HSE gives Cu$_2$NaPSe$_4$ (I$\bar{4}$2m) a theoretical energy gap of 1.96 eV.

r²SCANh predicts that Tl$_2$MoO$_4$ (thallous molybdate) (C2) has a V/N of 19.6 Å3/atom. When Tl2MoO4 (P-3m1) is measured, the volume is 19.68 Å³/atom (350 K, diffraction).

r²SCAN gives Ni$_7$Ti$_6$ (R$\bar{3}$m) a D$_{calc}$ of 6.87 g/cm³, a decomposition energy (negative if stable) of 50 meV per atom, a cohesive energy of 5.03 eV/atom and a DOS at E$_F$ of 0.88 per eV per atom.

HSE predicts that ordered CdSe$_{0.2}$S$_{0.8}$ (R3m) has a theoretical E$_g$^dir of 1.71 eV.

r²SCAN+rVV10 predicts that AsI$_7$ (P$\bar{4}$2$_1$m) has a modulus of rigidity of 3 GPa and a Young's modulus (Y) of 7 GPa.

r²SCAN+rVV10 predicts that stannite ZnCu$_2$GeTe$_4$ (nonmagnetic calculation) has a D$_{calc}$ of 6.01 g/cm³, a cohesive energy of 3.21 eV/atom and a DOS at E$_F$ of 0.036 per eV per atom. When ZnCu2GeTe4 (stannite, I-42m) is measured, the density is 6.067 g/cm³ (300 K, X-ray).

r²SCAN gives MoLuO$_4$ (P$\bar{1}$) an E$_{form}$ of -2.83 eV/atom.

r²SCAN predicts that PdV$_7$ (Im$\bar{3}$m) has an incompressibility of 205 GPa.

r²SCAN+rVV10 gives the (0001) surface of β-GaS (P63/mmc) a VBM depth below vacuum of 6.18 eV. As measured, GaS (P63/mmc) has an ionisation energy of 6.5 eV.

r²SCAN+rVV10 predicts that the (010) Sn$_2$CaSb$_2$ surface (Cmcm) has a surface energy per unit area of 0.49 J/m2.

r²SCAN+U gives Fe2(C2O4)(HPO4)2·4H2O (P21/c) a V/N of 9.7 Å3/atom. Experimentally, it has a volume of 9.59 Å³/atom (120 K, diffraction).

r²SCAN predicts that Tb$_2$RhAl$_3$ (R-3m) has a D$_{calc}$ of 7.28 g/cm³, a decomposition energy (negative if stable) of 21 meV per atom and a DOS at E$_F$ of 0.51 per eV per atom.